Calculations on the (101) surface of Sc5IrZn4 (P4/mmm) (12.8 Å film) with BEEF-vdW yield a density of states within about 0.2 eV of the Fermi energy of 0.893 states/eV per atom.
Calculations on a slab model of the (110) surface of CaYPt2 (ca. 10 Å thick, in the ordered crystal's own setting, outermost Ca sites occupied by Ba) with GGA-PBEsol yield a density of states within about 0.2 eV of the Fermi energy of 0.482 states/eV per atom.
Calculations on ScRh3 (Pm-3m) with vdW-DF2 yield a density of states within about 0.2 eV of the Fermi energy of 0.834 states/eV per atom and an average band velocity magnitude at EF of 4.271 10⁵ m/s.
With WC, we obtain for the (110) facet of monoclinic Sr3NiAg (C2/m) (d_slab = 12.0 Å) a density of states within about 0.2 eV of the Fermi energy of 0.759 states/eV per atom.
Calculations on the (0001) facet of hexagonal RhZn2Ga (P63/mmc) (d_slab = 4.0 Å) with GGA-PBEsol (remark: doubtful) yield a density of states within about 0.2 eV of the Fermi energy of 0.545 states/eV per atom.
With vdW-DF, we obtain for Mg6RhAg2 (P-3m1) a density of states within about 0.2 eV of the Fermi energy of 0.376 states/eV per atom.
With GGA-PBEsol, we obtain for orthorhombic FeNi2 (Cmcm) a density of states within about 0.2 eV of the Fermi energy of 0.823 states/eV per atom, a spin polarization near the Fermi level of -63.06 %, an isotropic shear modulus μ (Hill approximation) of 102.5 GPa, a Young's modulus (Voigt–Reuss–Hill average) of 265.8 GPa, a max. atomic spin moment ms of 2.676 μB and an isotropic Poisson ratio (VRH) of 0.296.
Calculations on BaCoAuP (P4/nmm) with r²SCAN yield a density of states within about 0.2 eV of the Fermi energy of 0.551 states/eV per atom, a spin polarization near the Fermi level of 19.06 % and a max. atomic spin moment ms of 0.545 μB.
Calculations on the (001) surface of SmVO3 (Pnma) (5.4 Å film) with PBEsol+SOC yield a density of states within about 0.2 eV of the Fermi energy of 1.462 states/eV per atom, a max. atomic spin moment ms of 5.325 μB and a largest single-atom μ_orb (magnitude) of 1.530 μB.
With r2SCAN+D3(BJ)-ATM, we obtain for the (10-10) facet of hexagonal HfRhAs (P-62m) (d_slab = 22.9 Å) a density of states within about 0.2 eV of the Fermi energy of 0.420 states/eV per atom.
With HSE06, we obtain for the (010) facet of orthorhombic RuCo4Ni (Amm2) (d_slab = 5.0 Å) a density of states within about 0.2 eV of the Fermi energy of 0.223 states/eV per atom, a spin polarization near the Fermi level of 12.56 % and a max. atomic spin moment ms of 2.204 μB.
With GGA-PBEsol, we obtain for the (001) facet of monoclinic Ag2CuIn4 (C2/m) (d_slab = 10.8 Å) (remark: doubtful) a density of states within about 0.2 eV of the Fermi energy of 0.425 states/eV per atom.
With GGA-PBEsol, we obtain for the (110) facet of tetragonal Mg5PdCu4 (P4/mmm) (d_slab = 8.8 Å) a density of states within about 0.2 eV of the Fermi energy of 0.386 states/eV per atom.
Calculations on the (10-10) facet of hexagonal Zr2NiZn3 (P63/mmc) (d_slab = 8.8 Å) with r²SCAN yield a density of states within about 0.2 eV of the Fermi energy of 0.639 states/eV per atom, a spin polarization near the Fermi level of 4.89 % and a max. atomic spin moment ms of 0.764 μB.
With HSE06, we obtain for rhombohedral SrCoGe2 (R-3m) a density of states within about 0.2 eV of the Fermi energy of 0.266 states/eV per atom, a spin polarization near the Fermi level of -10.81 % and a max. atomic spin moment ms of 1.266 μB.
With r2SCAN+D3(BJ), we obtain for a 2D sheet of trigonal HfNbSnS6 (P312) (1 layer thick) a density of states within about 0.2 eV of the Fermi energy of 0.242 states/eV per atom.
Calculations on the (101) facet of tetragonal CaTaGe (P4/nmm) (d_slab = 10.8 Å) with AM05 yield a density of states within about 0.2 eV of the Fermi energy of 0.615 states/eV per atom.
Calculations on the (100) facet of monoclinic Ag4Zn (C2/m) (d_slab = 9.5 Å) with r²SCAN yield a density of states within about 0.2 eV of the Fermi energy of 0.283 states/eV per atom.
With r²SCAN, we obtain for the (100) surface of TiTa2Ge2 (P4/mbm) (13.4 Å film) a density of states within about 0.2 eV of the Fermi energy of 0.561 states/eV per atom.
Calculations on monoclinic Ba2AgCu (P21/m) with GGA-PBEsol yield a density of states within about 0.2 eV of the Fermi energy of 0.749 states/eV per atom, an isotropic shear modulus μ (Hill approximation) of 11.20 GPa, a Young's modulus (Voigt–Reuss–Hill average) of 28.77 GPa, an isotropic Poisson ratio (VRH) of 0.285, a polycrystalline P-wave velocity of 2.555 km s⁻¹ and a transverse sound velocity vt of the polycrystalline aggregate of 1.402 km s⁻¹.
With GGA-PBEsol, we obtain for the (001) surface of Ba3In2Ge4 (C2/m) (17.4 Å film) a density of states within about 0.2 eV of the Fermi energy of 0.239 states/eV per atom.
Calculations on a sheet of PtV2Te6 (C2/m) (1 layer) with GGA-PBEsol yield a density of states within about 0.2 eV of the Fermi energy of 0.583 states/eV per atom, a spin polarization near the Fermi level of 47.50 % and a max. atomic spin moment ms of 1.800 μB.
Calculations on the (100) facet of orthorhombic Ta2NbWRu2 (Cmmm) (d_slab = 4.4 Å) with GGA-PBEsol yield a density of states within about 0.2 eV of the Fermi energy of 0.904 states/eV per atom.
With mBEEF, we obtain for Sc3SiSe (P21/m) a density of states within about 0.2 eV of the Fermi energy of 0.873 states/eV per atom.
Calculations on a slab model of the (001) surface of Pd8Al (thickness ≈ 8 Å) with r²SCAN yield a density of states within about 0.2 eV of the Fermi energy of 1.111 states/eV per atom.
Calculations on tetragonal WPt5Cu4 (P4/mmm) with r2SCAN+SOC yield a density of states within about 0.2 eV of the Fermi energy of 0.689 states/eV per atom.
Calculations on the (100) facet of tetragonal Zr2Co2Al (P4/mbm) (d_slab = 6.9 Å) with SOGGA yield a density of states within about 0.2 eV of the Fermi energy of 0.826 states/eV per atom.
With GGA-PBEsol, we obtain for the (001) facet of monoclinic AgInSn3 (C2/m) (d_slab = 11.6 Å) a density of states within about 0.2 eV of the Fermi energy of 0.404 states/eV per atom.
Calculations on tetragonal ErTiSi (P4/nmm) with HSE06 yield a density of states within about 0.2 eV of the Fermi energy of 1.247 states/eV per atom, a spin polarization near the Fermi level of -83.23 % and a max. atomic spin moment ms of 2.536 μB. In experiments on ErTiSi (P4/nmm), the ordered moment is 8.4 μB (for Er, give or take 0.5, at 2 K, by neutron diffraction, on a powder).
With HSE06, we obtain for the (100) surface of CaScTiPt2 (I-4m2) (13.1 Å film) a density of states within about 0.2 eV of the Fermi energy of 0.626 states/eV per atom.
Calculations on Sc5IrNi4 (P4/mmm) with GGA-PBEsol yield a density of states within about 0.2 eV of the Fermi energy of 0.608 states/eV per atom.
Calculations on a (100) film of LaPdSb2 (about 9 Å thick, with As for the outermost Sb) with HSE06 yield a density of states within about 0.2 eV of the Fermi energy of 0.368 states/eV per atom.